Simulation summary

crystal, space group, functional, volume per atom [A^3/atom], observed
Hf2Ni4ZnAl, P-3m1, PBEsol, 13.9, -
Sc6TeO12, "R-3, No. 148", r2SCAN, 11.4, -
Sc2SbS, "Pmmn, No. 59", r2SCAN, 21.9, -
Ga3Fe2, "P-3m1, No. 164", PBEsol, 14.2, -
CaB2SnO6, R-3, HSE06, 11.1, volume 10.96 Å³/atom (diffraction)
Pt4Ni3Co, "P1, No. 1", EAM (force field), 12.7, -
ordered Tl2S0.5Te0.5, "P-1, No. 2", PET-MAD-S 1.6 (machine-learned potential), 33.9, -
Pt5Ta4, "I4/mmm, No. 139", PET-OMat-S (machine-learned potential), 16.5, -
Sn3ZnTe4, "P4/mmm, No. 123", PET-MAD-S 1.6 (machine-learned potential), 30.3, -
Co6Zn2C, P4/mmm, PBEsol, 10.4, -
Sb4SiSe4S4, "Imm2, No. 44", PBEsol, 26.8, -
Ta4Nb4Cr12CoNi3, C2/m, PBEsol, 13.2, -
Sn2InNi2, "Pmmn, No. 59", r2SCAN+rVV10, 17.8, -
SiN2, Pa-3, HSE06, 7.2, -
PtPd3Te5Se3, P1, rev-vdW-DF2, 23.1, -
CdZn3SeTe3, Cm, Stillinger-Weber (force field), 28.2, -
CuPbTe2, "P4/nmm, No. 129", r2SCAN, 29.3, -
2H-MoSSe, P63mc, PET-OMat-S+D3(BJ) (machine-learned potential), 18.5, -
SrHSBr, "P63mc, No. 186", r2SCAN, 28.3, -
InNaSe2, "R-3m, No. 166", PBEsol, 23.8, volume 23.79 Å³/atom (diffraction)
Pt4Ti3Si4, "Immm, No. 71", PBEsol, 15.0, -
InBaSb, "Pnma, No. 62", PET-OMAD-S (machine-learned potential), 35.4, -
ordered Rb0.5K0.5NaSe, "P4mm, No. 99", HSE06, 30.2, -
SrTa2O6, C2/m, PBEsol, 14.6, SrTa2O6 (Pnma): volume 13.12 Å³/atom (diffraction)
AgCaSb, "Pnma, No. 62", r2SCAN, 25.0, volume 24.75 Å³/atom (diffraction)
AgPd3Te, "P21/m, No. 11", PET-OMat-S (machine-learned potential), 17.5, -
In2Ni6C, "Fm-3m, No. 225", PET-OMat-S (machine-learned potential), 12.1, -
CsMgBr3 (caesium magnesium bromide), "P63/mmc, No. 194", PBEsol, 32.0, -
Ba3SrCu2Si4O14, Cm, PBEsol, 14.7, -
Bi3In4Sb, "I4mm, No. 107", MACE-MPA-0 (machine-learned potential), 31.7, -
TcRb3O4, "I-42m, No. 121", r2SCAN, 21.0, -
Pt2AgTe3, P-3m1, r2SCAN, 24.6, -